According to DFT-PBEsol, orthorhombic W$_3$CrSi$_8$ (space group C222) has an atomic volume of 12.9 A^3/atom.
According to PET-OMat-S (machine-learned potential), orthorhombic Sr$_4$SiGeO$_8$ (space group F222) has an atomic volume of 16.1 A^3/atom.
At the DFT-PBEsol level, tetragonal Ga$_4$Co$_3$Mn (space group P4/mmm) (uniaxial strain ∥ [001]: +1%) shows an atomic volume of 11.8 A^3/atom.
At the DFT (LDA) level, Ag5PdSn2 (space group I4/mmm) shows an atomic volume of 17.0 A^3/atom.
At the r2SCAN0+SOC level, triclinic AuGaIn$_2$O$_6$ (space group P$\bar{1}$) shows an atomic volume of 11.3 A^3/atom.
At the HSE06+D3(BJ) level, trigonal TaHf$_2$Se$_4$Te$_2$ (space group P3m1) (uniaxial strain ∥ [1$\bar{1}$00]: -0.5%) shows an atomic volume of 23.8 A^3/atom.
According to Tersoff (force field), zinc-blende GaAs (space group F-43m) (+2.4% uniaxial strain along [111]) has an atomic volume of 22.8 A^3/atom. As measured, unstrained GaAs (F-43m) has a volume of 22.59 Å³/atom (diffraction).
According to DFT (LDA), trigonal Sn$_3$SeTe$_2$ (space group P$\bar{3}$m1) has an atomic volume of 28.4 A^3/atom.
According to bond-order (force field), wurtzite ZnTe (uniaxial strain ∥ [0001]: +4.5%) has an atomic volume of 28.0 A^3/atom. In experiments on unstrained ZnTe (P63mc), the volume is 27.59 Å³/atom (diffraction).
At the DFT (r2SCAN) level, rhombohedral Al$_2$S$_3$ (space group R$\bar{3}$) shows an atomic volume of 17.7 A^3/atom.
At the HSE12s+SOC level, hexagonal Al$_3$Cu$_2$NiZr$_3$ (space group P$\bar{6}$2m) shows an atomic volume of 16.3 A^3/atom.
At the PBE0 level, wurtzite GaN (space group P63mc) (+1% biaxial strain in the (10-10) plane) shows an atomic volume of 11.5 A^3/atom. As measured, unstrained GaN (P63mc) has a volume of 11.52 Å³/atom (diffraction).
According to hybrid DFT (HSE06), tetragonal NaLaOTe (space group P4/nmm) has an atomic volume of 23.8 A^3/atom.
According to SevenNet-l3i5 (machine-learned potential), trigonal CdScNaF$_6$ (space group P3) has an atomic volume of 11.6 A^3/atom.
According to DFT-PBEsol, cubic AlZnY$_2$ (space group Fm$\bar{3}$m) has an atomic volume of 22.4 A^3/atom.
According to DFT-PBEsol, cubic Na$_2$KSb (space group Fm$\bar{3}$m) has an atomic volume of 28.2 A^3/atom.
According to DFT-PBEsol, rhombohedral Ca$_3$BaGe$_8$ (space group R32) has an atomic volume of 24.3 A^3/atom.
According to PET-OMat-S (machine-learned potential), LaAuAl (space group Imm2) has an atomic volume of 23.8 A^3/atom.
At the DFT (r2SCAN) level, cubic BeLi$_2$Si (space group F$\bar{4}$3m) shows an atomic volume of 11.7 A^3/atom.
At the r2SCAN+D3(BJ) level, Mg2AuGaSe4 (space group I-42m) (at 4 GPa) shows an atomic volume of 23.5 A^3/atom.
According to PET-OMat-S (machine-learned potential), tetragonal PtCoY$_2$C (space group P4/mmm) has an atomic volume of 17.7 A^3/atom.
At the DFT-PBEsol level, triclinic RuSn$_4$P$_4$ (space group P1) shows an atomic volume of 21.7 A^3/atom.
According to hybrid DFT (HSE06), orthorhombic Zr$_4$CN (space group Cmmm) (+2% biaxial strain parallel to (010)) has an atomic volume of 16.9 A^3/atom.
According to hybrid DFT (HSE06), Ga3AlN2As2 (space group Cm) has an atomic volume of 16.4 A^3/atom.
According to hybrid DFT (HSE06), triclinic InPOTeSe$_2$ (space group P1) has an atomic volume of 28.8 A^3/atom.
According to hybrid DFT (HSE06), triclinic InAl$_3$P$_2$AsSb (space group P1) has an atomic volume of 24.3 A^3/atom.
According to DFT-PBEsol, tetragonal NbAlPb$_2$O$_6$ (space group I4/m) has an atomic volume of 12.0 A^3/atom.
At the HSE06+D3(BJ) level, trigonal Nb$_4$S$_3$Se$_5$ (space group P3m1) (uniaxial strain ∥ [1$\bar{1}$00]: -2.4%) shows an atomic volume of 19.5 A^3/atom.
According to PET-OMAD-S (machine-learned potential), monoclinic Mg$_2$Ge$_2$AsP$_3$ (space group C2) has an atomic volume of 22.6 A^3/atom.
At the rVV10 level, monoclinic HfSSe (space group P2$_1$/m) shows an atomic volume of 24.4 A^3/atom.
At the N12 level, Zr3AlC (space group Pm-3m) shows an atomic volume of 17.9 A^3/atom.
At the r2SCAN+D3(BJ) level, orthorhombic AsF$_3$ (space group Pna2$_1$) (P = 3 GPa) shows an atomic volume of 13.5 A^3/atom.